First-principles data

Zr$_2$FeBiTe$_2$ [#115] was studied in DFT-PBEsol, where its density equals 8.770 g/cm³, its avg. NN distance r$_{NN}$ equals 2.898 Å, its unit-cell edge length a equals 3.938 Å, its unit cell dimension c equals 8.577 Å and its average distance from the Fe site to its 8 nearest neighbors equals 2.881 Å.
Within DFT-PBE, Pb2InNbO6 [Amm2] (remark: doubtful: it includes the strain energy of another functional's geometry) is found to have a formation energy per atom of -1.74 eV per atom.
LuPb$_2$VO$_6$ [#123] was studied in DFT-r2SCAN, where its volume per atom equals 13.5 A^3/atom.
SnZnSi$_2$O$_6$ [#15] (+0.75% biaxial strain in the (100) plane) was studied in rSCAN, where its directional harmonic mean hole mass ⟨1/m$_h$*⟩⁻¹ equals 3.604 m_e.
In experiments on InSe (P63/mmc), the band gap is 1.34 eV (12 K, photoluminescence). Within HSE06@PBE, beta-InSe [P63/mmc] is found to have a theoretical minimum direct band gap of 0.995 eV.
Within PET-OMAD-S (machine-learned potential), ordered ZnS$_{0.2}$Se$_{0.4}$Te$_{0.4}$ [#160] is found to have a volume per atom of 23.9 A^3/atom.
Within revPBE+D3(BJ), a 2D form of PTeAsSe$_2$ (+6% uniaxial strain in its plane, at right angles to a shortest lattice vector) (remark: doubtful) is found to have a work function Φ of 4.52 eV.
Within DFT-PBEsol, PdPt$_3$ [#123] (on the lattice of PdNi3) is found to have an avg. NN distance r$_{NN}$ of 2.508 Å and an average distance from the Pt site to its 12 nearest neighbors of 2.541 Å.
TiTaSi$_4$ [#22] (-4.5% biaxial strain in the (001) plane) was studied in SevenNet-l3i5 (machine-learned potential), where its elastic strain energy equals 54.79 meV per atom and its ⟨σ$_∥$⟩ (tension positive) equals -14.71 GPa.
Within DFT-PBE, ordered Hf$_{0.5}$Zr$_{0.5}$SiO$_4$ [#38] (at 1.5 GPa) is found to have a directional harmonic mean hole mass ⟨1/m$_h$*⟩⁻¹ of 1.248 m_e.
Within DFT-r2SCAN, ordered Zr$_{0.5}$Ti$_{0.5}$Si$_{0.5}$Ge$_{0.5}$ [#47] is found to have a unit-cell edge length a of 3.792 Å, a b lattice parameter of 3.803 Å, a unit cell dimension c of 4.750 Å, a density of 5.815 g/cm³ and an avg. NN distance r$_{NN}$ of 2.685 Å.
SnCd$_2$Se$_2$Te [#156] (on the lattice of SnGe2Se2Te) was studied in rev-vdW-DF2, where its average DOS within approximately ±0.2 eV of the Fermi level equals 0.142 states/eV per atom.
Within DFT (LDA), ordered Ge$_{0.5}$Sn$_{0.5}$F$_2$ [#129] is found to have an average electron effective mass of 1.22 m_e.
CuInSnO$_4$ [#26] was studied in SevenNet-l3i5 (machine-learned potential), where its volume per atom equals 13.1 A^3/atom.
Hf3S5Se [P3m1] was studied in PBE+D3(BJ), where its directional harmonic mean hole mass ⟨1/m$_h$*⟩⁻¹ equals 0.302 m_e, its G$_H$ equals 28.37 GPa, its polycrystalline Young's modulus (Hill) equals 68.74 GPa, its second-order elastic constant C$_{11}$ equals 142.5 GPa and its second-order elastic constant C$_{12}$ equals 26.82 GPa.
Hf$_2$NbCN$_2$ [#44] was studied in PET-OMat-S (machine-learned potential), where its volume per atom equals 11.7 A^3/atom.
ordered Mg$_{0.4}$Cd$_{0.2}$Zn$_{0.4}$Se [#160] was studied in MACE-MPA-0 (machine-learned potential), where its lowest Γ-point phonon frequency excluding acoustic modes (imaginary reported as negative) equals 28.37 1/cm.
Within DFT-PBEsol, Pt$_4$Bi$_7$Sb [#146] (+1.6% biaxial strain in the (0001) plane) is found to have an ε$_{zz}$ (z normal to the (0001) plane) of -1.953 %.
Within rigid-ion Morse (force field), rutile SnO$_2$ (+2% biaxial strain in the (001) plane, other dimensions held) is found to have an elastic strain energy of 13.76 meV per atom and a ⟨σ$_∥$⟩ (tension positive) of 8.751 GPa.
Within MACE-MPA-0 (machine-learned potential), ZnSiN2 [P3m1] is found to have a second-order elastic constant C$_{44}$ of 63.25 GPa.
BN [#187] (+3% biaxial strain in the (0001) plane) was studied in DFT (LDA), where its elastic strain energy equals 51.27 meV per atom and its ⟨σ$_∥$⟩ (tension positive) equals 30.13 GPa.
Within DFT-r2SCAN, MnCoCr4O8 [F-43m] is found to have a net magnetic moment μ of 0.29 μ_B/atom.
BiPFe$_2$O$_6$ [#160] (spins ferromagnetic) was studied in DFT-PBEsol, where its volume per atom equals 12.0 A^3/atom.
Within PBE+U, Gd$_3$PbVO$_8$ [#63] is found to have a unit-cell edge length a of 5.746 Å, a b lattice parameter of 17.95 Å and a unit cell dimension c of 7.612 Å.
Within WC, ordered Ta$_{0.5}$Nb$_{0.5}$N [#187] is found to have an average DOS within approximately ±0.2 eV of the Fermi level of 0.188 states/eV per atom and an avg. Fermi velocity v$_F$ of 4.595 10⁵ m/s.
YLuN2 [P4/mmm] was studied in PET-MAD-S 1.6 (machine-learned potential), where its formation energy per atom equals -2.05 eV per atom.
Measurements on unstrained PbTe (rocksalt, Fm-3m) find a smallest direct gap of 0.32 eV (300 K, direct). rocksalt PbTe (-1% biaxial strain in the (110) plane) was studied in GW (G0W0 from PBE), where its theoretical minimum direct band gap equals 1.115 eV.
Within DFT-PBE, AuAlS$_2$ [#194] (remark: without LO-TO splitting) is found to have a highest optical phonon frequency at Γ of 482 1/cm.
ordered CdS$_{0.25}$Se$_{0.75}$ [#8] was studied in MACE-MPA-0 (machine-learned potential), where its volume per atom equals 29.2 A^3/atom.
Within DFT-PBE, chalcopyrite AgAlSe$_2$ [#122] (on the lattice of AgGaSe2) is found to have an average electron effective mass of 0.12 m_e.
As measured, K2SnCl6 (Fm-3m) has a formation enthalpy of -362.9 kcal/mol, or -1.749 eV/atom (single crystal). Within rSCAN, tetragonal K2SnCl6 [P4/mnc] (remark: doubtful: it includes the strain energy of another functional's geometry) is found to have a formation energy per atom of -1.70 eV per atom.
Within DFT-PBEsol, Ba$_3$HfTi$_2$O$_9$ [#164] is found to have an average electron effective mass of 0.62 m_e.